{"compound": "PtNiSi2", "space_group": "Pmc21", "system": "(010) surface, 5.7 Å film", "method": "r2SCAN", "work function [eV]": 4.77}
{"compound": "ordered RuGe₀.₅Si₀.₅", "space_group": "P4/mmm", "system": "(110) slab, 8.3 Å thin film", "method": "PBEsol", "work function [eV]": 4.90}
{"compound": "hcp Cu", "space_group": "P63/mmc", "system": "(0001) surface, 12.5 Å film", "method": "SCAN", "work function [eV]": 4.95, "measured": "Cu (Fm-3m): work function = 4.7 eV (photoelectric)"}
{"compound": "CNTi₂", "space_group": "R3̄m", "system": "(101̄0) slab, 5.2 Å thin film", "method": "PW91", "work function [eV]": 3.62}
{"compound": "ordered ZrSnS₂Te₁.₅Se₀.₅", "system": "2D sheet", "method": "PBE", "remark": "doubtful", "work function [eV]": 5.49}
{"compound": "Ag2PdO2", "space_group": "Immm", "system": "(010) surface, 6.8 Å film", "method": "PBE", "work function [eV]": 5.01}
{"compound": "B27 SiTi", "system": "(010) slab, 3.6 Å thin film", "method": "LDA", "work function [eV]": 4.25}
{"compound": "BaIn4", "system": "(100) film, about 7 Å thick, with Mg for the outermost In", "method": "r²SCAN+rVV10", "work function [eV]": 3.48}
{"compound": "NbReSi", "space_group": "P6̄2m", "system": "(101̄0) slab, 11.9 Å thin film", "method": "r2SCAN", "work function [eV]": 4.53}
{"compound": "ordered Sn₀.₅Ge₀.₅STe₀.₅Se₀.₅", "system": "2D sheet", "method": "rev-vdW-DF2", "remark": "doubtful", "work function [eV]": 5.66}
{"compound": "In", "system": "(001) film, about 7 Å thick", "method": "r2SCAN", "work function [eV]": 4.23}
{"compound": "NiPdSi₂", "system": "(010)-oriented slab, ~11 Å thick, indexed on the ordered crystal's axes", "method": "r2SCAN", "work function [eV]": 4.76}
{"compound": "2H-S₂Ta", "system": "2D sheet, N = 2 layers", "method": "LDA", "work function [eV]": 6.19, "measured": "S2Ta (P63/mmc): work function = 5.6 eV"}
{"compound": "GeSb2Se4", "system": "neutral Se vacancy (site 3 of 4) in a sheet, 28-atom cell", "method": "vdW-DF-C09", "remark": "doubtful", "work function [eV]": 4.87}
{"compound": "Al₅Cu", "system": "(001)-oriented slab, around 13 Å thick, {111} surface in the parent cubic setting, substitutional Mg on the outermost Al sites", "method": "RPBE", "work function [eV]": 3.02}
{"compound": "FeLiP", "space_group": "P4/nmm", "system": "(100) slab, 7.3 Å thin film", "method": "PBEsol", "remark": "doubtful", "work function [eV]": 4.29}
{"compound": "Li₅Mg", "space_group": "P6̄m2", "system": "(112̄0) slab, 4.6 Å thin film", "method": "PBEsol", "work function [eV]": 2.99}
{"compound": "4Hb-Se₂Ta", "space_group": "P6₃/mmc", "system": "2D sheet, N = 3 layers", "method": "PBE+D3(BJ)", "work function [eV]": 4.71}
{"compound": "BiSbTe₃", "system": "Cd dopant on a Sb site in a sheet, 1/4 substitution", "method": "BLYP", "remark": "doubtful", "work function [eV]": 4.89}
{"compound": "TiW", "space_group": "Cmmm", "system": "(100) slab, 9.4 Å thin film", "method": "PBE", "work function [eV]": 3.67}
{"compound": "B20 CoSi", "system": "(001) slab, 8.8 Å thin film", "method": "WC", "work function [eV]": 4.43, "measured": "CoSi (P213): work function = 4.87 eV (polycrystal)"}
{"compound": "CuZnS2", "space_group": "Pmc21", "system": "(010) surface, 13.0 Å film", "method": "PBE", "work function [eV]": 5.65}
{"compound": "ZrTiN2", "space_group": "P-6m2", "system": "(11-20) surface, 4.6 Å film", "method": "PBEsol", "work function [eV]": 3.53}
{"compound": "AgAl₂Cu", "space_group": "P4mm", "system": "(110) slab, 5.9 Å thin film", "method": "PBE+D3", "work function [eV]": 4.37}
{"compound": "Ti2HfCN2", "space_group": "Imm2", "system": "(010) surface, 8.7 Å film", "method": "BLYP", "work function [eV]": 2.51}
{"compound": "NaTl-type LiZn", "system": "(111) slab, 10.5 Å thin film", "method": "r2SCAN", "work function [eV]": 2.77}
{"compound": "Nb2CN", "space_group": "R-3m", "system": "(11-20) surface, 4.7 Å film", "method": "PBEsol", "work function [eV]": 4.08}
{"compound": "CdCuSe₂", "space_group": "R3m", "system": "(112̄0) slab, 6.0 Å thin film", "method": "PBEsol", "work function [eV]": 5.50}
{"compound": "GeSSe", "space_group": "P3m1", "system": "2D sheet, N = 4 layers", "method": "revPBE+D3(BJ)", "remark": "doubtful", "work function [eV]": 6.09}
{"compound": "AlCSiTa", "space_group": "R3m", "system": "(112̄0) slab, 7.6 Å thin film", "method": "revPBE", "work function [eV]": 3.98}
{"compound": "ClNTi₂", "space_group": "P3̄m1", "system": "(101̄0) slab, 7.9 Å thin film", "method": "PBE", "work function [eV]": 4.58}
{"compound": "MnNb", "space_group": "R3̄m", "system": "(101̄0) slab, 5.2 Å thin film", "method": "PBE", "remark": "doubtful", "work function [eV]": 4.35}